{"formula": "wurtzite InAs", "sg": "P63mc", "xc": "HSE06", "computed band gap [eV]": 0.50, "lab value": "InAs (wurtzite, P63mc): band gap 0.44 eV (nanostructure, 300 K, polarized photocurrent spectroscopy)"}
{"formula": "BeCdSSe", "sg": "P3m1, trigonal", "case": "-0.75% (0001) biaxial strain", "xc": "GLLB-SC", "hole mass (harmonic mean over directions) [m_e]": 0.459}
{"formula": "potassium calcium fluoride", "sg": "Pm-3m, cubic", "xc": "PBEsol", "bulk modulus [GPa]": 53}
{"formula": "zinc-blende AlAs", "sg": "F-43m", "xc": "HSE06", "computed smallest direct gap [eV]": 2.911, "lab value": "smallest direct gap 3.13 eV (Gamma-Gamma)"}
{"formula": "cubic gallium(III) phosphide", "case": "at 1.5 gigapascals", "xc": "RPBE", "mean electron mass [electron masses]": 0.10, "lab value": "GaP (zincblende, F-43m) at ambient pressure: electron mass 0.35 m_e (X minimum)"}
{"formula": "ordered Sc0.5Ga0.5N", "sg": "P3m1, trigonal", "case": "-1.5% (0001) biaxial strain", "xc": "PBEsol", "transverse speed of sound in a polycrystal [km/s]": 3.499, "elastic Debye temperature [K]": 503.3}
{"formula": "rock salt NaCl", "sg": "Fm-3m, cubic", "case": "at 4 gigapascals", "xc": "PET-OMAD-S (machine-learned potential)", "volume [Å³ per atom]": 19.6, "lab value": "NaCl (Fm-3m) at ambient pressure: volume 22.43 Å³/atom (298 K, diffraction)"}
{"formula": "In3Sn", "sg": "I4/mmm", "xc": "PBEsol", "volume [Å³ per atom]": 25.9}
{"formula": "wurtzite boron nitride", "case": "+1.5% shear deformation between [1-100] and [0001]", "xc": "PBEsol", "mean distance to the nearest neighbour [Å]": 1.556, "shortest distance from N to its first shell of neighbours [Å]": 1.554, "longest distance from N to its first shell of neighbours [Å]": 1.574}
{"formula": "wurtzite GeC", "sg": "P63mc", "xc": "GFN1-xTB (tight binding)", "computed smallest direct gap [eV]": 2.984}
{"formula": "3C-SiC", "sg": "F-43m", "case": "at 9 GPa", "xc": "PBE", "volume [Å³ per atom]": 10.1, "lab value": "SiC (F-43m) at ambient pressure: volume 10.35 Å³/atom (diffraction)"}
{"formula": "titanium nickel tin", "sg": "F-43m, cubic", "case": "using the HfNiSn cell parameters", "xc": "PBEsol0", "computed smallest direct gap [eV]": 2.174, "largest spin moment on one atom [μB]": 0.000}